First-principles data

## monoclinic Sc5GeSe5 in C2/m, #12
r2SCAN results
volume: 22.1 A^3/atom

## W3Ir2Ni in Amm2
MACE-MPA-0 (machine-learned potential) results
volume: 14.5 A^3/atom

## Bi2O3 in P31c
PBEsol results
volume: 15.3 A^3/atom
experimental value: Bi2O3 (P-421c): volume 16.91 Å³/atom (diffraction)

## Ba4Si2Te7S in Pm
r2SCAN results
volume: 38.0 A^3/atom

## tetragonal Zr4NiGa intermetallic in I422, #97
r2SCAN results
volume: 19.3 A^3/atom

## monoclinic Sc6AsS5 in C2/m, #12
r2SCAN results
volume: 18.2 A^3/atom

## Mn2IrSi in F-43m
PBEsol results
volume: 12.0 A^3/atom

## Ti6ZnTe2 in P-62m
PBEsol results
volume: 17.4 A^3/atom